Simulation summary

Within PBE, the (100) face of SnSiO4 in P-421m, No. 113 (8.9 Å thick film) is found to have a theoretical band gap of 1.37 eV.
Within PBEsol+D3(BJ), an ultrathin sheet of InSbTe3 in R3m, No. 160 (1L) is found to have a theoretical band gap of 0.26 eV.
The (001) face of LiAg in I41/amd, No. 141 (9.1 Å thick film) was studied in revPBE, where its theoretical band gap equals 0.00 eV.
In experiments on SiC (4H, P63mc), the band gap is 3.3 eV. carborundum in C2/m, No. 12 was studied in HSE06, where its theoretical band gap equals 1.17 eV.
As measured, InAs0.50Sb0.50 (alloy, zinc blende, F-43m) has a band gap of 0.11 eV (film, 5 K, magneto-infrared transmission). Within PBEsol, the (11-20) surface of CuPt-ordered In2AsSb in R3m (6.7 Å film) is found to have a theoretical band gap of 0.21 eV.
Within optB88-vdW, a sheet of VBr3 in R-3 (2 layers) is found to have a theoretical band gap of 0.00 eV.
In the lab, bulk GeCrTe3 (R-3) shows a band gap of 0.6 eV (indirect, approximate). Within r²SCAN+D3(BJ), an ultrathin sheet of GeCrTe3 in R-3, No. 148 (number of layers: 2) is found to have a theoretical band gap of 0.61 eV.
Within optB88-vdW, the (10-10) face of Hf2ZrCN2 in P-3m1, No. 164 (8.4 Å thick film) is found to have a theoretical band gap of 0.00 eV.
Within r2SCAN, the (11-20) face of Hf2Ti2CN3 in R-3m, No. 166 (4.7 Å thick film) is found to have a theoretical band gap of 0.00 eV.
Experiment gives In0.5Al0.5P (zincblende random alloy, F-43m) a smallest direct gap of 2.6 eV (film, low-temperature optical absorption). Within HSE06, AlInP2 in P-4m2 is found to have a theoretical band gap of 2.33 eV.
The (010) face of CaPbF4 in P21/m, No. 11 (7.5 Å thick film) was studied in PBEsol+D3, where its theoretical band gap equals 4.69 eV.
magnesium selenate in Cmcm, No. 63 was studied in HSE06, where its theoretical band gap equals 4.87 eV.